Simulation summary

HSE06@PBE gives an ultrathin sheet of Sb2SeTe2 a computed band gap of 1.13 eV.
rigid-ion Morse (force field) predicts that magnesium zinc oxide (Mg3ZnO4) (space group P4/mmm) (uniaxially strained by -3.6% along [001]) has a volume of 9.3 Å³/atom.
PET-MAD-S 1.6 (machine-learned potential) gives tantalum niobium tungsten arsenide (TaNbW2As8) (space group Cm) a shear modulus (Hill average) of 77.31 GPa, a Young's modulus (Hill average) of 191.1 GPa, a Poisson's ratio (Hill average) of 0.236, a longitudinal speed of sound in a polycrystal of 4.805 km/s, a transverse speed of sound in a polycrystal of 2.824 km/s and an elastic Debye temperature of 357.5 K.
DFT-PBEsol gives rock-salt SnS (space group Fm-3m) a volume of 23.7 Å³/atom. When it is measured, the volume is 24.39 Å³/atom (diffraction).
PET-MAD-S 1.6 (machine-learned potential) predicts that hafnium tantalum aluminum carbide (HfTaAlC) (space group P-3m1) (uniaxially strained by -1.2% along [0001]) has a volume of 15.2 Å³/atom.
MACE-MPA-0 (machine-learned potential) gives HgZnSeTe (space group P2) a shear modulus (Hill average) of 14.51 GPa and a Young's modulus (Hill average) of 37.27 GPa.
DFT-PBEsol gives strontium cadmium sulfide (SrCd2S3) (space group Cmmm) a volume of 25.2 Å³/atom.
rev-vdW-DF2 predicts that B2 PtAl (space group Pm-3m) has a density of states within about 0.2 eV of the Fermi level of 0.332 states/eV per atom and a mean Fermi velocity of 10.14 10⁵ m/s.